## ZnMg₆O₇ (R3̄m), +2% [112̄0] uniaxial strain
rigid-ion Morse (force field) results
atomic volume: 9.6 Å3/atom

## SiGeO₄ (P2₁)
B3LYP results
calculated lowest direct bandgap: 6.679 eV

## SiO₂ (I4₁/amd), (100) plane strained biaxially by +4.5%, remaining dimensions unchanged
SevenNet-0 (machine-learned potential) results
strain energy: 45.04 meV atom⁻¹
mean biaxial stress (tension positive): 17.50 GPa

## BiInRh₂La (I4mm)
MACE-MPA-0 (machine-learned potential) results
atomic volume: 23.5 Å3/atom

## AlCu₂Pt (C2/m), -2% [100] uniaxial strain
PBEsol results
electronic DOS in a window of about ±0.2 eV centered on the Fermi energy: 0.305 states/eV per atom
⟨v_F⟩: 8.328 10⁵ m/s

## Sb₂AlAs₃ (I4̄m2)
PBE+D3(BJ) results
remark: without LO-TO splitting
highest Γ-point phonon frequency: 348 cm-1

## Si₂GeN₄ (P1)
PBEsol results
unit-cell parameter a: 5.736 Å
b-axis lattice constant: 7.898 Å
c-axis lattice parameter: 7.932 Å
D_calc: 3.939 g cm⁻³
average nearest-neighbor distance: 1.747 Å
shortest N–X distance (X in the first shell): 1.707 Å

## ZrHfO₄ (P4̄m2), +1.6% [110] uniaxial strain
GW (G0W0 from PBE) results
calculated lowest direct bandgap: 5.808 eV

## Na3Sb (Pmm2), at 4 GPa
PBEsol results
calculated bandgap: 0.00 eV
observed: Na3Sb (α, P63/mmc) at ambient pressure: band gap 1.1 eV

## Pt₇Co₆Fe (P4/mmm)
PBE results
atomic volume: 13.6 Å3/atom

## WHfO₅ (Pmn2₁), -1% [001] uniaxial strain
PET-OMAD-S (machine-learned potential) results
atomic volume: 14.1 Å3/atom

## Sb2Se3 (C2/m)
SCAN results
calculated lowest direct bandgap: 0.271 eV
observed: Sb2Se3 (phase not stated): smallest direct gap 1.17 eV (polycrystal, stoichiometric)

## YSeH (P-6m2), +1.5% biaxial strain in the (0001) plane, other dimensions held
LDA results
calculated bandgap: 1.20 eV

## wurtzite ZnSe (P6₃mc), (0001) plane strained biaxially by +2%
optB88-vdW results
strain energy: 7.053 meV atom⁻¹
mean biaxial stress (tension positive): 2.214 GPa

## InPt₄La (F4̄3m), (001) plane strained biaxially by -0.5%
PW91 results
electronic DOS in a window of about ±0.2 eV centered on the Fermi energy: 0.456 states/eV per atom

## 1T-PdTe₂, 3 GPa
rSCAN results
atomic volume: 24.0 Å3/atom
observed: PdTe2 (P-3m1) at ambient pressure: volume 23.90 Å³/atom (113 K, diffraction)

## YGaN₂ (P4̄m2)
HSE06@PBE results
calculated bandgap: 1.49 eV

## TiSe (P63/mmc)
PBEsol results
lowest optical phonon frequency at Γ (imaginary shown as negative): 174.6 cm-1

## Ni₆Pd₃PtFe₂ (Pmm2)
EAM (force field) results
atomic volume: 12.4 Å3/atom

## NbRuSr₂O₆ (P4/mmm), (001) plane strained biaxially by -4.5%
PBE results
unit-cell parameter a: 3.851 Å
c-axis lattice parameter: 8.166 Å
D_calc: 6.380 g cm⁻³
average nearest-neighbor distance: 2.088 Å
shortest Ru–X distance (X in the first shell): 1.925 Å
longest Ru bond length in the first coordination shell: 2.080 Å

## α-Cr₂O₃, (112̄0) plane strained biaxially by +0.5%
PET-OMat-S (machine-learned potential) results
strain energy: 0.532 meV atom⁻¹
mean biaxial stress (tension positive): 1.678 GPa

## HfMoN2 (P-6m2), on the lattice of HfZrN2
RPBE results
remark: doubtful
⟨v_F⟩: 3.245 10⁵ m/s

## Al3Hf2C2N3 (Imm2)
LAK results
remark: doubtful
hole conductivity effective mass (directional harmonic mean): 0.482 m0

## Ti₃Sr₂BaO₉ (P3̄m1), (0001) plane strained biaxially by +2%, remaining dimensions unchanged
PBE results
average nearest-neighbor distance: 2.171 Å
shortest O–X distance (X in the first shell): 2.010 Å
longest O bond length in the first coordination shell: 2.018 Å